First-principles data

We ran PBE+D3 on Ca2SnO4 (Pbam) (-1.5% uniaxial strain along [001]) and found that its energy relative to the unstrained cell is 1.956 meV/atom and its uniaxial stress, positive in tension is -3.112 GPa.
We ran HSE06@PBE on LaYAl2O6 (I-42m) and found that its computed band gap is 5.46 eV.
We ran BLYP on Zr2TiN3 (C2/m) (C2/m order with 44% unlike pairs) (remark: doubtful: it includes the strain energy of another functional's geometry) and found that its formation energy is -1.64 eV/atom.
When HfZr$_2$TiN$_4$ (Pmm2, no. 25) (+1.5% uniaxial strain along [100]) is calculated with r²SCAN, the density of states within about 0.2 eV of the Fermi level is 0.364 states/eV per atom.
When Li3AgCl3Br (I4mm) (+1% uniaxial strain along [110]) is calculated with PBE, the static dielectric constant is 14.8.
When HgTe (P3221) (-2.25% uniaxial strain along [1-100]) is calculated with PBEsol, the energy relative to the unstrained cell is 1.630 meV/atom and the uniaxial stress, positive in tension is -0.768 GPa.
We ran PBEsol on MnNiF$_4$ (Cmmm, no. 65) (+1% biaxial strain in the (001) plane) and found that its mean electron effective mass is 2.43 m_e.
We ran non-SCC DFTB (tight binding) on α-quartz SiO$_2$ (P3$_2$21, no. 154) and found that its energy relative to the Cmcm structure is -17.04 meV/atom.
When RuCuNi (I4mm) is calculated with PET-OMat-S (machine-learned potential), the elastic constant C44 is 124.6 GPa, the Poisson's ratio (Hill average) is 0.320, the longitudinal speed of sound in a polycrystal is 5.486 km/s, the transverse speed of sound in a polycrystal is 2.824 km/s and the elastic Debye temperature is 408.7 K.
We ran PBE on layered hexagonal AlN (P6$_3$/mmc, no. 194) and found that its volume is 9.9 Å³/atom. When AlN (P63mc) is measured, the volume is 10.43 Å³/atom (diffraction).
When CoNi$_2$TiAl$_4$ (Pmmm, no. 47) (on the lattice of CoNi2CuAl4) is calculated with PBE, the density of states within about 0.2 eV of the Fermi level is 0.630 states/eV per atom.
We ran PBE on InPS$_4$ (I-4, no. 82) (-2% biaxial strain in the (001) plane) and found that its lattice constant a is 5.732 Å, its lattice constant c is 9.336 Å, its density is 2.967 g/cm³, its mean distance to the nearest neighbour is 2.136 Å, its shortest distance from S to its first shell of neighbours is 2.059 Å and its longest distance from S to its first shell of neighbours is 2.059 Å. In the lab, unstrained InPS4 (tetragonal, I-4) shows a = 5.59 Å and a density of 3.16 g/cm³.
When Cs$_2$SnBr$_6$ (Fm-3m, no. 225) (on the lattice of Cs2SnI6) is calculated with LDA, the Poisson's ratio (Hill average) is 0.036, the longitudinal speed of sound in a polycrystal is 1.036 km/s, the transverse speed of sound in a polycrystal is 0.719 km/s and the elastic Debye temperature is 67.65 K.
We ran r²SCAN on Na$_2$Co$_3$TaO$_8$ (P1, no. 1) and found that its largest spin moment on one atom is 2.990 μB.
We ran LDA on YFe$_2$Si$_2$ (I4/mmm, no. 139) (+2% biaxial strain in the (001) plane, other dimensions held) and found that its density of states within about 0.2 eV of the Fermi level is 0.859 states/eV per atom.
When HfMoCP (P3m1) is calculated with LDA, the volume is 13.2 Å³/atom.
We ran HSE06@PBE on Rb2TeO3 (C2/m) (-2% biaxial strain in the (010) plane) and found that its computed smallest direct gap is 4.951 eV.
We ran MACE-MPA-0+D3(BJ) (machine-learned potential) on Bi2O2BrI (P4mm) and found that its elastic constant C44 is 20.22 GPa and its Poisson's ratio (Hill average) is 0.187.
We ran PBEsol on BaAlBO$_3$F$_2$ (P-62c, no. 190) (-0.5% biaxial strain in the (0001) plane) and found that its strain normal to the (0001) plane is 0.434 %.
When Sr2HfTiO6 (Pmm2) (-1.5% biaxial strain in the (001) plane) is calculated with PBE, the mean electron effective mass is 1.75 m_e.
When TiSi (Cmmm, no. 65) (-0.8% uniaxial strain along [001]) is calculated with PBE, the lattice constant a is 3.654 Å, the lattice constant b is 4.249 Å, the lattice constant c is 3.772 Å, the density is 4.308 g/cm³, the mean distance to the nearest neighbour is 2.626 Å and the shortest distance from Ti to its first shell of neighbours is 2.626 Å. Experiment gives unstrained TiSi (orthorhombic, Pnma) a density of 4.32 g/cm³ (theoretical density).
When TiNbN2 (C2/m) (-3% biaxial strain in the (001) plane) is calculated with PBEsol, the longest distance from Ti to its first shell of neighbours is 2.111 Å and the strain normal to the (001) plane is 2.687 %.
We ran PET-MAD-S 1.6 (machine-learned potential) on LuIn2Si (P4/mmm) and found that its bulk modulus is 67 GPa.
We ran MS2 on a nanosheet of NbWS$_4$ (+2.4% biaxial strain in its plane) and found that its density of states within about 0.2 eV of the Fermi level is 0.388 states/eV per atom.